crystal	symmetry	case	functional	remark	result	measured
lithium zinc nitride (LiZnN)	No. 216	uniaxial [111] strain of -0.5%	DFT (PBEsol)	-	lattice constant a 4.855 Å; density 5.010 g/cm³; mean distance to the nearest neighbour 2.093 Å; shortest distance from Zn to its first shell of neighbours 2.095 Å; longest distance from Zn to its first shell of neighbours 2.105 Å; mean transverse strain 0.126 %	unstrained LiZnN (F-43m): a = 4.9 Å; unstrained LiZnN (antifluorite type, F-43m): density 4.61 g/cm³
YSc5N6	No. 164	-	DFT (r2SCAN)	without LO-TO splitting	highest zone-center phonon frequency 649 cm-1	-
AlCuI4	No. 82	-	N12	-	lowest optical phonon at the zone centre (negative if imaginary) 27.90 cm⁻¹; mean electronic relative permittivity 3.809; long-wavelength refractive index (mean over directions) 1.952; birefringence (extraordinary less ordinary index) 0.058	-
chalcopyrite copper gallium telluride	-	uniaxially strained by +3% along [110], zero transverse strain	MACE-MPA-0+D3(BJ) (machine-learned potential)	without LO-TO splitting	highest zone-center phonon frequency 196 cm-1	-
InBa3O	No. 221	biaxial ε∥ = +2%, (001) plane	DFT (r2SCAN)	-	calculated band gap 0.00 eV	-
Cd4HgSe2Te3	No. 160	lattice parameters set to HgZn4Se2Te3 values	mBEEF	-	calculated band gap 0.59 eV	-
NbTaSi2C4	P3m1	-2.4% uniaxial strain along [11-20]	HSEsol	without LO-TO splitting	highest zone-center phonon frequency 761 cm-1	-
AsNO	No. 81	lattice parameters set to PNO values	DFT (r2SCAN)	doubtful: two programs disagree under PBEsol	mean distance to the nearest neighbour 1.711 Å	-